trigonal GeSb2O6 [#162] by DFT-PBEsol → ε(0) 54.4
tetragonal PbBi2Te4 [#119] by DFT-PBEsol → crystallographic density D_x 7.695 g cm⁻³, mean nearest-neighbour (NN) spacing 3.102 Å, lattice constant a 6.263 Å, c lattice constant 12.50 Å, mean distance d_avg of the 6 nearest atoms from the Pb site 3.146 Å [experiment: PbBi2Te4 (trigonal, R-3m): density 7.92 g/cm³]
orthorhombic Pt2Pd4GeSi2 [#38], [001] axis strained uniaxially by -1.6% by DFT-PBE → longest Pt–neighbour distance in the first coordination sphere 3.266 Å, average transverse strain 0.620 %
trigonal Sn2Ti2SSe7 [#156], [11-20] axis strained uniaxially by +0.8% by rev-vdW-DF2 → lattice constant a 3.693 Å, c lattice constant 24.12 Å, crystallographic density D_x 5.325 g cm⁻³, mean nearest-neighbour (NN) spacing 2.619 Å, smallest first-neighbour distance of tin 2.697 Å, longest Sn–neighbour distance in the first coordination sphere 2.705 Å
tetragonal PbTiO3 [#99] by PBE+U → volume 13.9 Å³/atom [experiment: volume 12.62 Å³/atom (298 K, diffraction)]
rhombohedral Al4NP3 [#160], lattice parameters set to Ga4NP3 values by DFT-PBE → incompressibility 85 GPa
rhombohedral Cs4HfSnI12 [#166] by DFT-PBE → theoretical lowest direct bandgap 0.626 eV
hcp Rh [#194], [0001] axis strained uniaxially by +1% by GFN1-xTB (tight binding) → volume 14.4 Å³/atom [experiment: unstrained Rh (Fm-3m): volume 13.75 Å³/atom (diffraction)]
hexagonal Ti3Al [#194], (0001)-plane biaxial strain: -2.25% by DFT-PBE → volume 16.1 Å³/atom [experiment: unstrained Ti3Al (P63/mmc): volume 16.72 Å³/atom (300 K, diffraction)]
monoclinic HfWO4 [#7], applied [001]–[010] shear of +4.5% by DFT-PBEsol (remark: doubtful: the average over energy may be far from the value at the Fermi level itself, and can even change the other way) → D(E) averaged from about 0.4 eV below to about 0.4 eV above E_F 0.342 states/eV per atom
trigonal InScN2 [#156] by LAK → lowest zone-center optical phonon frequency (negative if imaginary) 96.32 cm-1
tetragonal CrCoAs [#129], (001)-plane biaxial strain: +4.5% by DFT (LDA) → out-of-plane strain ε_⊥ for the (001) orientation -2.874 %
Fe3Pt [P4/mmm], on the lattice of Fe3Co by DFT-r2SCAN → net magnetic moment μ 2.22 μB/atom [experiment: unstrained Fe0.75Pt0.25 (Pm-3m): saturation moment per atom 2.15 μB]
orthorhombic WMoO6 [#38] by MACE-MPA-0 (machine-learned potential) → volume 14.7 Å³/atom
orthorhombic AlIn2GaAs2Bi2 [#25] by DFT (LDA) (remark: without LO-TO splitting) → top zone-centre optical mode 310 cm-1
orthorhombic SrBiCuO3 [#63] by mBJ → orientationally averaged effective hole mass (harmonic average) 1.906 mₑ
Hf2N2S [P63/mmc] by DFT (LDA) (remark: doubtful: it includes the strain energy of another functional's geometry) → ΔH_f -2.12 eV atom⁻¹
orthorhombic LiMnCO4 [#62] by PBE+U → lattice constant a 9.488 Å, cell length b 3.711 Å, c lattice constant 9.483 Å
rhombohedral GaP [#166], (11-20)-plane biaxial strain: +2% by r2SCAN+D4 → E(ε) − E(0) 9.565 meV per atom, avg. in-plane stress (+ = tension) 3.704 GPa
rhombohedral Sn2CGe [#160] by DFT-PBEsol → ΔH_f 0.64 eV atom⁻¹
monoclinic Pb2ZrHfO6 [#6] by MACE-MPA-0+D3(BJ) (machine-learned potential) → lowest zone-center optical phonon frequency (negative if imaginary) -58.45 cm-1
β-Sn3N4, uniaxial strain ∥ [0001]: -4.5%, transverse dimensions constant by PBE0@PBE → theoretical lowest direct bandgap 2.159 eV [experiment: unstrained Sn3N4 (γ, spinel, Fd-3m): band gap 1.55 eV]
Ti4GaC2Bi [P-6m2], +1.5% uniaxial strain along [0001], other dimensions held by DFT-PBEsol → D(E) averaged from about 0.2 eV below to about 0.2 eV above E_F 0.486 states/eV per atom
monoclinic CaBeS4 [#14] by PET-MAD-S 1.6 (machine-learned potential) → incompressibility 66 GPa
orthorhombic BaTiO3 by DFT-PBEsol → relative energy E_rel (reference: P4mm structure) -1.02 meV per atom
hexagonal WRuP2I2 [#187] by rev-vdW-DF2 → ΔH_f 0.20 eV atom⁻¹
orthorhombic Nb2AsP [#44], [001] axis strained uniaxially by +1% by DFT-PBE → volume 16.9 Å³/atom
monoclinic PbCdTe2 [#8] by DFT-PBEsol → average electron effective mass 0.81 mₑ
orthorhombic GeS2 [#72] by rVV10 → volume 25.9 Å³/atom [experiment: GeS2 (I-42d): volume 22.88 Å³/atom (diffraction)]
hexagonal SnMoSe4 [#187] by PBE+D3(BJ) → ρλ figure of merit for c-axis transport 180.8 10⁻¹⁶ Ω m²
rhombohedral Li2NbBiO6 [#148], [0001] axis strained uniaxially by -0.75% by DFT-PBEsol → orientationally averaged effective hole mass (harmonic average) 2.066 mₑ, E(ε) − E(0) 0.333 meV per atom, uniaxial stress (tension positive) -1.082 GPa
rhombohedral ZrTiN2 [#166], (0001)-plane biaxial strain: -1.2% by DFT-PBE → D(E) averaged from about 0.2 eV below to about 0.2 eV above E_F 0.398 states/eV per atom, E(ε) − E(0) 4.420 meV per atom, avg. in-plane stress (+ = tension) -5.457 GPa